Task: estimate the r²SCAN result for 211 MAX phase chromium aluminum carbide.
Answer: highest spin moment in any atom-centred sphere 1.32 Bohr magnetons

Task: estimate the r²SCAN+U result for MnTe2O5 in P42/nbc.
Answer: highest spin moment in any atom-centred sphere 4.38 Bohr magnetons and min E(other magnetic orders) − min E(altermagnetic orders) -2.2 meV per magnetic atom

Task: estimate the r²SCAN+rVV10 result for Ce<sub>2</sub>AsTe<sub>3</sub> in P-4m2.
Answer: highest spin moment in any atom-centred sphere 0.95 Bohr magnetons and min E(other magnetic orders) − min E(altermagnetic orders) -95 meV per magnetic atom

Q: What does r²SCAN+U give for FeZnMg<sub>6</sub>O<sub>8</sub> in P4/mmm?
A: The highest spin moment in any atom-centred sphere is 3.43 Bohr magnetons.

Task: estimate the r²SCAN result for Pt<sub>3</sub>CoY<sub>2</sub>Si<sub>4</sub> in P-4m2.
Answer: highest spin moment in any atom-centred sphere 1.27 Bohr magnetons

Task: estimate the r²SCAN+U result for Sc<sub>2</sub>Co<sub>2</sub>O<sub>7</sub> in I4<sub>1</sub>/a.
Answer: highest spin moment in any atom-centred sphere 1.02 Bohr magnetons, mean spin splitting ⟨ΔE<sub>s</sub>⟩ of the filled bands (topmost 1 eV) 0.038 eV, avg. spin splitting (CBM to CBM + 1 eV) 0.059 eV and min E(other magnetic orders) − min E(altermagnetic orders) 0.5 meV per magnetic atom

Task: estimate the r²SCAN+U result for BiCrP<sub>2</sub>O<sub>8</sub> in P-3m1.
Answer: highest spin moment in any atom-centred sphere 2.41 Bohr magnetons

Q: What does r²SCAN+rVV10 give for UMg<sub>2</sub>K<sub>3</sub>Se<sub>6</sub> in C2/m?
A: The highest spin moment in any atom-centred sphere is 1.35 Bohr magnetons.

Task: estimate the r²SCAN+U result for Ti<sub>4</sub>MgO<sub>8</sub> in F-43m.
Answer: highest spin moment in any atom-centred sphere 0.55 Bohr magnetons, mean spin splitting ⟨ΔE<sub>s</sub>⟩ of the filled bands (topmost 1 eV) 0.007 eV, avg. spin splitting (CBM to CBM + 1 eV) 0.015 eV and min E(other magnetic orders) − min E(altermagnetic orders) 1.8 meV per magnetic atom

Q: What does r²SCAN+U give for 2H-BaMnO3 in P63/mmc?
A: The highest spin moment in any atom-centred sphere is 2.54 Bohr magnetons and the min E(other magnetic orders) − min E(altermagnetic orders) is -1.3 meV per magnetic atom.
In the lab, it shows an ordered moment of 1.31 μB (for Mn, 1.7 K, neutron powder diffraction).

Q: What does r²SCAN give for GaZn<sub>2</sub>Cr in P4/mmm?
A: The highest spin moment in any atom-centred sphere is 3.25 Bohr magnetons.

Q: What does r²SCAN give for GaCoSc in P6<sub>3</sub>/mmc?
A: The highest spin moment in any atom-centred sphere is 1.37 Bohr magnetons.